Computed values

Q: What does GFN1-xTB (tight binding) give for SnSiGe2 (C2/m) (+2% biaxial strain in the (001) plane)?
A: The volume is 26.0 Å³/atom.

Q: What does GGA-PBE give for TiVMoSi6 (P2, monoclinic)?
A: The volume is 13.5 Å³/atom.

Task: estimate the r2SCAN+rVV10 result for Cr2OSCl2 (Pmm2).
Answer: volume 18.1 Å³/atom

Task: estimate the MACE-MPA-0 (machine-learned potential) result for ordered Mg0.25Cd0.375Zn0.375O (P3m1, trigonal) (+1.2% uniaxial strain along [0001]).
Answer: volume 14.0 Å³/atom

Task: estimate the GGA-PBEsol result for In2AlP2Sb (Imm2, orthorhombic).
Answer: volume 26.4 Å³/atom

Q: What does PET-OMAD-S (machine-learned potential) give for wurtzite H4NF?
A: The volume is 10.0 Å³/atom.
When it is measured, the volume is 10.17 Å³/atom (diffraction).

Task: estimate the PET-OMAD-S (machine-learned potential) result for Ruddlesden-Popper Sr3Mo2O7 (I4/mmm, tetragonal) (+2% biaxial strain in the (001) plane).
Answer: volume 13.5 Å³/atom

Task: estimate the DFT-LDA result for BaCu3O4 (Cmmm, orthorhombic) (+2% biaxial strain in the (001) plane).
Answer: volume 14.4 Å³/atom
In the lab, unstrained BaCu3O4 (Cmmm) shows a volume of 14.80 Å³/atom (diffraction).

Q: What does WC give for TiSi (P4/nmm)?
A: The volume is 14.9 Å³/atom.

Task: estimate the GGA-PBE result for ScTaO4 (Pnc2) (+0.8% uniaxial strain along [001]).
Answer: volume 11.9 Å³/atom

Task: estimate the PET-MAD-S 1.6 (machine-learned potential) result for Au7Ag (Pmmm) (+0.75% uniaxial strain along [001]).
Answer: volume 17.8 Å³/atom

Task: estimate the PBE+U result for ordered Hf0.5Zr0.25Ti0.25O2 (I-4, tetragonal).
Answer: volume 11.3 Å³/atom

Task: estimate the SevenNet-l3i5 (machine-learned potential) result for ordered In0.8Ga0.2Sb (Cm, monoclinic).
Answer: volume 35.2 Å³/atom

Task: estimate the r²SCAN result for InSb (+3% biaxial strain in the (001) plane).
Answer: volume 36.2 Å³/atom
Experimentally, unstrained InSb (F-43m) has a volume of 33.85 Å³/atom (diffraction).

Q: What does PBE+D3(BJ) give for ordered W0.75Mo0.25SSe (Pm, monoclinic) (+1.5% uniaxial strain along [010])?
A: The volume is 18.8 Å³/atom.

Task: estimate the SevenNet-l3i5 (machine-learned potential) result for ordered NiGe0.5Si0.5 (Pmn21, orthorhombic).
Answer: volume 12.9 Å³/atom

Q: What does DFT-LDA give for K2LiSbI6 (Fm-3m, cubic)?
A: The volume is 37.3 Å³/atom.

Q: What does PET-MAD-S 1.6 (machine-learned potential) give for ordered NbTi3Si3.5Ge0.5 (Pmmm, orthorhombic)?
A: The volume is 15.0 Å³/atom.

Task: estimate the PET-MAD-S 1.6 (machine-learned potential) result for CsPt2Se3 (R-3m, rhombohedral) (at 4 GPa).
Answer: volume 25.5 Å³/atom

Q: What does rSCAN give for ordered In0.5Al0.5Sb (R3m, rhombohedral)?
A: The volume is 32.3 Å³/atom.

Task: estimate the GGA-PBEsol result for NbSnO4 (Cmmm) (at 3 GPa).
Answer: volume 11.9 Å³/atom

Q: What does MACE-MPA-0+D3(BJ) (machine-learned potential) give for CsSb2Se4 (P-1, triclinic) (+2% biaxial strain in the (001) plane)?
A: The volume is 31.2 Å³/atom.

Q: What does PET-OMat-S (machine-learned potential) give for ordered Sn0.125Si0.375Ge0.5 (Cm, monoclinic) (-1.5% biaxial strain in the (100) plane)?
A: The volume is 23.2 Å³/atom.

Q: What does PET-OMat-S (machine-learned potential) give for fcc Nb?
A: The volume is 18.9 Å³/atom.
Experiment gives Nb (Im-3m) a volume of 18.56 Å³/atom (diffraction).

Task: estimate the r2SCAN+rVV10 result for CuAu-ordered Ga0.5Al0.5N.
Answer: volume 10.8 Å³/atom

Q: What does GGA-PBE give for ordered Mg0.5Zn0.5O (P4/mmm, tetragonal)?
A: The volume is 9.9 Å³/atom.

Task: estimate the GGA-PBE result for LaY (P-6m2, hexagonal) (+1.2% biaxial strain in the (0001) plane).
Answer: volume 35.8 Å³/atom

Q: What does DFT-LDA give for MnLi2Sn (Fm-3m, cubic)?
A: The volume is 14.8 Å³/atom.

Q: What does DFT-LDA give for Ga3AlP4 (P3m1) (-2% uniaxial strain along [0001])?
A: The volume is 19.8 Å³/atom.

Task: estimate the GGA-PBE result for Hf2CN (C2/m, monoclinic) (C2/m order).
Answer: volume 12.2 Å³/atom

Task: estimate the DFT-LDA result for CoWP (Pnma).
Answer: volume 11.7 Å³/atom

Q: What does GGA-PBE give for TaSiC2 (P3m1, trigonal)?
A: The volume is 12.4 Å³/atom.